Calculations on PdPtCu14 (Amm2) with r²SCAN yield a ΔH_f of -0.04 eV/atom. With r²SCAN, we obtain for monoclinic rubidium ozonide (No. 4) an avg. Bader charge (Rb) of 0.89 e and an avg. Bader charge (O) of -0.30 e. Calculations on monoclinic MnSnF4 (No. 15) with r2SCAN+U yield a shortest Mn–F bond length of 2.06 angstrom and a shortest Sn–F bond length of 2.46 angstrom. With r²SCAN, we obtain for monoclinic Y4CuAl (No. 15) a ρλ figure of merit along the worst transport axis of 56.0 ×10⁻¹⁶ Ω m² and a transport spin polarization P_t of 6 %. With r²SCAN, we obtain for rhombohedral Ba2MgAu6Al (No. 166) a G of 16.1 GPa, a modulus of elasticity of 44.3 GPa, a Poisson ratio of 0.38, a volumetric mass density of 9.97 g/cc, a bulk modulus (K) of 61.2 GPa and an elastic anisotropy (universal index) of 1.7. Calculations on orthorhombic FeCm3O6 (No. 36) with r2SCAN+U shifted to the HSE06 gap yield a zero-frequency electronic refractive index of 2.13, a clamped-ion dielectric permittivity ε(∞) of 4.53, a refractive index at a wavelength of 589 nm of 2.19, a birefringence in the long-wavelength limit of 0.061, an optical anisotropy Δn (589 nm) of 0.078 and an Abbe number of 23. Calculations on La6PdSb2 (P-62m) with r2SCAN+rVV10 yield an average volume of lanthanum atoms by Bader partitioning of 28.5 Å3, an average volume of palladium atoms by Bader partitioning of 31.7 Å3 and an average volume of antimony atoms by Bader partitioning of 39.9 Å3. With r2SCAN+rVV10, we obtain for monoclinic FrHS3 (No. 4) a theoretical E_g (direct) of 2.19 eV, a theoretical band gap in the presence of spin-orbit coupling of 1.96 eV and a theoretical minimum direct band gap with spin-orbit coupling of 2.19 eV. Calculations on rhombohedral BaSr4In2 (No. 166) with r²SCAN yield a 5p orbital population per Ba atom (occupied states) of 6.0, an occupied Ba 5p band centre relative to E_F of -14.57 eV, a 5s orbital population per In atom (occupied states) of 1.6, an occupied In 5s band centre relative to E_F of -4.89 eV, a 5p orbital population per In atom (occupied states) of 3.9 and an occupied In 5p band centre relative to E_F of -0.79 eV. With r²SCAN, we obtain for Ba2Sb2O7 (Imma) a VB1–VB2 splitting of 0.15 eV. Calculations on VRh6Sn (P4/mmm) with r²SCAN yield a bare plasma frequency ω_pl of 4.54 eV, a square root of the mean-square Fermi velocity of 4.38 ×10⁵ m/s, a resistivity–mean free path product (ρλ) of 11.2 ×10⁻¹⁶ Ω m², a lowest plasma frequency ω_p of 3.73 eV, a maximum plasma frequency of 4.89 eV and a resistivity–mean free path product along the best axis of 9.55 ×10⁻¹⁶ Ω m². With r²SCAN, we obtain for cubic V6CoSn (No. 200) a bare plasma frequency ω_pl of 2.18 eV, a square root of the mean-square Fermi velocity of 1.48 ×10⁵ m/s and a resistivity–mean free path product (ρλ) of 17.9 ×10⁻¹⁶ Ω m². Calculations on tetragonal Mg4HfPt5 (No. 123) with r²SCAN yield an interband part of Im ε(ω) at a photon energy of 0.5 eV of 88, an interband part of Im ε(ω) at a photon energy of 0.75 eV of 64, an interband part of Im ε(ω) at a photon energy of 1 eV of 33, an interband part of Im ε(ω) at a photon energy of 1.25 eV of 21, an interband part of Im ε(ω) at a photon energy of 1.5 eV of 15 and an interband part of Im ε(ω) at a photon energy of 2 eV of 11. With r²SCAN, we obtain for triclinic Ba4La3F17 (No. 1) a ΔH_f of -4.36 eV/atom. Calculations on trigonal BaSrAg2Sb2 (No. 164) with r2SCAN+rVV10 yield a bulk modulus B of 48 GPa. With r²SCAN, we obtain for hexagonal HfNiCuAl (No. 186) a mean imaginary dielectric constant ε₂ due to interband transitions at wavelengths of 800 to 2500 nm of 27. With r²SCAN, we obtain for infinite-layer CaCuO2 a linear pressure coefficient of E_g of -1.4 meV/GPa, a theoretical ∂E_g/∂(ln V) of 0.18 eV, a theoretical volume deformation potential of the minimum direct band gap of -0.73 eV, a volume dependence of the magnetic moment, ∂ln m/∂ln V of 0.25 and a bulk modulus (K) of 128 GPa. In the lab, it shows a bulk modulus of 96 GPa. With r2SCAN+rVV10, we obtain for orthorhombic Ba5Fe4S11 (No. 31) a theoretical energy gap of 1.01 eV. With r²SCAN, we obtain for triclinic CuPtF6 (No. 2) an elastic modulus c24 of -2.6 GPa, an elastic modulus c25 of 9.2 GPa, an elastic modulus c26 of 4.1 GPa, an elastic modulus c34 of 3.7 GPa, an elastic modulus c35 of -7.3 GPa and an elastic modulus c36 of -3.2 GPa. Calculations on monoclinic AgGa4Bi (No. 12) with r²SCAN yield an interband part of Im ε(ω) at a photon energy of 0.5 eV of 101, an interband part of Im ε(ω) at a photon energy of 0.75 eV of 89, an interband part of Im ε(ω) at a photon energy of 1 eV of 73, an interband part of Im ε(ω) at a photon energy of 1.25 eV of 65, an interband part of Im ε(ω) at a photon energy of 1.5 eV of 52 and an interband part of Im ε(ω) at a photon energy of 2 eV of 36. With r²SCAN, we obtain for Ni21Al2B6 (Fm-3m) a magnetic moment of 0.07 Bohr magnetons per atom. With r²SCAN, we obtain for α-quartz germanium(IV) oxide an ab-plane effective electron mass of 0.44 m0 and a conduction-band effective mass along c of 0.40 m0. Calculations on orthorhombic CuNiSnO4 (No. 74) with HSE06 yield a max. abs. magnetic moment per Ni atom (within atomic spheres) of 1.69 μB and a max. abs. magnetic moment per Cu atom (within atomic spheres) of 0.75 μB. Calculations on monoclinic Y3Cu2Ag4 (No. 12) with r²SCAN yield a wavelength of the reflectance dip of 440 nm and a reflectance R(λ_dip) of 40 %. With r²SCAN, we obtain for Ta8NbW2 (C2/m) an elastic modulus c44 of 69.2 GPa, an elastic modulus c55 of 71.1 GPa, an elastic modulus c66 of 67.6 GPa, an elastic modulus c15 of -3.4 GPa, an elastic modulus c25 of -7.3 GPa and an elastic modulus c35 of 0.7 GPa. Calculations on monoclinic AgBi2S3Cl (No. 11) with r²SCAN yield a G of 18.4 GPa, a modulus of elasticity of 49.2 GPa, a Poisson ratio of 0.34, a volumetric mass density of 6.59 g/cc, a bulk modulus (K) of 50.3 GPa and an elastic anisotropy (universal index) of 0.53. Calculations on orthorhombic Dy2Ru3Ge5 (No. 72) with r²SCAN yield an interband part of Im ε(ω) at a photon energy of 0.5 eV of 27, an interband part of Im ε(ω) at a photon energy of 0.75 eV of 33, an interband part of Im ε(ω) at a photon energy of 1 eV of 26, an interband part of Im ε(ω) at a photon energy of 1.25 eV of 19, an interband part of Im ε(ω) at a photon energy of 1.5 eV of 19 and an interband part of Im ε(ω) at a photon energy of 2 eV of 15. With r²SCAN, we obtain for tetragonal Sc4RuZn (No. 123) a volume dependence of the magnetic moment, ∂ln m/∂ln V of -3.45 and a bulk modulus (K) of 74.9 GPa. Calculations on monoclinic C18H18O5 (No. 5) with HSE06 yield a theoretical energy gap of 3.79 eV. Calculations on HfNi2Rh (P4/mmm) with r²SCAN yield a magnitude of the spin contribution to the nickel magnetic moment in the presence of SOC of 0.38 μB, a magnitude of the spin contribution to the rhodium magnetic moment in the presence of SOC of 0.17 μB and a total spin moment (SOC included) of 0.70 μB per formula unit. Calculations on orthorhombic Pd2IrO6 (No. 58) with r²SCAN yield an elastic modulus c11 of 255 GPa, an elastic modulus c12 of 184 GPa, an elastic modulus c13 of 137 GPa, an elastic modulus c22 of 277 GPa, an elastic modulus c23 of 153 GPa and an elastic modulus c33 of 389 GPa. With r2SCAN+rVV10, we obtain for Tl4SeClF (P21/m) a shortest Tl–F bond length of 2.45 angstrom, a shortest Tl–Se bond length of 2.97 angstrom and a shortest Tl–Cl bond length of 3.13 angstrom.